Calculated properties

When hafnium(IV) oxide (HfO$_2$) (P4$_2$/nmc) is calculated with PBEsol (remark: doubtful), the static dielectric constant ε$_0$ is 61. In experiments on HfO2 (phase not stated), the static permittivity is 25 (gate dielectric).
When zinc-blende ScN (F-43m) is calculated with PBEsol, the static dielectric constant ε$_0$ is 13. Experimentally, ScN (Fm-3m) has a static permittivity of 29.5 (film, spectroscopic ellipsometry).
We ran PBEsol on rhombohedral tetraaluminium tricarbide (+1.5% biaxial strain in the (11-20) plane) and found that its static dielectric constant ε$_0$ is 18.
When A-type lanthanum sesquioxide (-1% uniaxial strain along [0001]) is calculated with PBE, the static dielectric constant ε$_0$ is 30. In experiments on unstrained La2O3 (hexagonal, P-3m1), the static permittivity is 30.